Simulation summary

compound; space group; system; method; remark; highest zone-center phonon frequency [cm-1]; experimental value
MoAsBr; R3m; at 0.5 GPa; PBE+D3(BJ); without LO-TO splitting; 309; -
CrSi2; P6422; (0001)-plane biaxial strain: -0.75%; PBEsol; without LO-TO splitting; 488; unstrained CrSi2 (P6422): highest zone-centre phonon = 456 cm⁻¹ (single crystal, 295 K, circularly polarised Raman)